Melting point: theory against experiment

### rock-salt BaSe (Fm-3m)
| source | value | notes |
|---|---|---|
| r2SCAN | 2295 K | calculated |
| PBEsol | 2073 K | calculated |
| experiment | 2053 K | - |

### Ti2Be17 (R-3m)
| source | value | notes |
|---|---|---|
| PET-MAD, by thermodynamic integration, by a universal potential | 2040 K | calculated |
| experiment | 1905 K | rhombohedral |

### TlBiS2 (R-3m)
| source | value | notes |
|---|---|---|
| r2SCAN | 1019 K | calculated |
| experiment | 1013 K | - |

### nickeline (NiAs) (P63/mmc)
| source | value | notes |
|---|---|---|
| PBEsol | 1164 K | calculated |
| experiment | 967 °C, or 1240 K | hexagonal |
| experiment | 1237 K | - |
| experiment | 968 °C, or 1241 K | - |

### MgCu2-type ScAl2
| source | value | notes |
|---|---|---|
| PET-MAD, by thermodynamic integration, by a universal potential | 1762 K | calculated |
| PBEsol | 1639 K | calculated |
| experiment | 1693 K | - |

### beta-HgS (F-43m)
| source | value | notes |
|---|---|---|
| r2SCAN | 787.7 K | calculated |
| experiment | 850 °C, or 1123 K | black, cubic |
| experiment | 820 °C, or 1093 K | β (black) |
| experiment | 1098 K | black |

### TiAg (P4/nmm)
| source | value | notes |
|---|---|---|
| PBEsol | 1299 K | calculated |
| experiment | 1020 °C, or 1293 K | γTiCu type, incongruent, peritectic |

### InSb-I
| source | value | notes |
|---|---|---|
| r2SCAN | 946.2 K | calculated |
| experiment | 796 K | - |